First-principles data

Formula, Space group, Case, Method, Remark, Result, lab value
trigonal HfCrSi₂C₄, "P3m1, no. 156", -, GGA-PBEsol, -, V/N 12 Å³ per atom, -
hexagonal WNi₂Al, "P6₃/mmc, no. 194", -, SevenNet-0 (machine-learned potential), -, formation energy from the elements -0.2 eV atom⁻¹, -
tetragonal HfO₂, -, -1.2% biaxial strain in the (100) plane, SCAN+rVV10, -, V/N 11 Å³ per atom, unstrained HfO2 (P21/c): volume 11.53 Å³/atom (diffraction)
tetragonal Pt₂Si, -, -2% uniaxial strain along [001], AM05, -, V/N 15 Å³ per atom, unstrained Pt2Si (I4/mmm): volume 15.49 Å³/atom (diffraction)
Tl3VO4, Imm2, +1.5% uniaxial strain along [100], GGA-PBEsol, -, computed smallest valence-to-conduction band gap at the same k-point 2.435 eV, -
tetragonal Al₂SbBi, "I-42d, no. 122", -, r²SCAN, -, density 5.185 g/cm^3; mean distance to the closest neighbouring atom 2.698 Å; lattice constant a 6.271 Å; c-axis length 12.53 Å; mean distance d_avg of the 4 nearest atoms from the Al site 2.715 Å, -
Cd3ZnSe2Te2, P3m1, -, r²SCAN, -, formation energy from the elements -0.6 eV atom⁻¹, -
rhombohedral AlBAs₂, "R3m, no. 160", -1% biaxial strain in the (0001) plane, PET-MAD-S 1.6+D3(BJ) (machine-learned potential), -, "directionally averaged lattice thermal conductivity κL at 300 K 90.98 W/(m K); lattice thermal conductivity perpendicular to the c axis at 300 K 91.05 W/(m K); c-axis lattice thermal conductivity at 300 K 90.86 W/(m K); isotopically pure lattice thermal conductivity κ_pure at 300 K, averaged over x, y and z 91.89 W/(m K)", -
high-pressure delta-V₂O₅, -, -, PET-OMat-S+D3(BJ) (machine-learned potential), -, V/N 10 Å³ per atom, "V2O5 (Pmmn): volume 12.80 Å³/atom (292 K, diffraction)"
rhombohedral BeZn₄S₄Te, "R3m, no. 160", -, optB88-vdW, doubtful: it includes the strain energy of another functional's geometry, formation energy from the elements -0.8 eV atom⁻¹, -
CaSnS2, P4/nmm, started as Pmn21, SCAN0, -, V/N 24 Å³ per atom, -
tetragonal RuPt₄, "I4/m, no. 87", -, HSE, -, V/N 15 Å³ per atom, -
D019 MoIr₃, -, -, HSE12s, doubtful, DOS within ~0.2 eV of EF 0.421 states/eV per atom, -
NiAs-type AlP, -, at 2 GPa, r²SCAN, without LO-TO splitting, highest optical phonon frequency at Γ 467 cm^-1, -
ZrSiC2, Cm, -, r²SCAN, doubtful, hole eff. mass (directional harmonic avg.) 0.804 m₀, -
rhombohedral CsRhTe₂, "R-3m, no. 166", -, PET-OMat-S (machine-learned potential), -, GH 19.39 GPa; Young's modulus (Voigt–Reuss–Hill average) 50.20 GPa; c11 85.22 GPa; c12 31.62 GPa; c13 21.68 GPa; c33 56.41 GPa, -
K2AcAlSe4, P2/m, -, MACE-MPA-0 (machine-learned potential), -, bulk modulus K 34 GPa, -
tetragonal ordered Sr₀.₅Ca₀.₅O, "P4/mmm, no. 123", -, GGA-PBEsol, without LO-TO splitting, highest optical phonon frequency at Γ 377 cm^-1, -
HfNb2C2, Immm, -, r²SCAN, -, electrical resistivity at 300 K 17 μΩ-cm, -
monoclinic SrAs₂O₆, "C2/m, no. 12", -, r²SCAN, -, density 4.801 g/cm^3; mean distance to the closest neighbouring atom 1.849 Å; lattice constant a 9.135 Å; cell length b 3.802 Å; c-axis length 7.369 Å; angle β between the conventional lattice vectors a and c 115.7 °, -
Nb2GaC, R3m, -, r²SCAN, -, V/N 14 Å³ per atom, -
rhombohedral InAl₆N₇, "R3m, no. 160", +1% uniaxial strain along [0001], SevenNet-0+D3(BJ) (machine-learned potential), -, strain energy 1.244 meV/atom; axial stress under uniaxial loading (tensile positive) 3.572 GPa, -
half-Heusler TiPtGe, F-43m, -3% biaxial strain in the (110) plane, GW (G0W0@PBE), -, computed band gap 1.1 eV, -
trigonal GaB₂P₃, "P3m1, no. 156", -0.8% biaxial strain in the (0001) plane, GGA-PBEsol, -, strain energy 1.423 meV/atom, -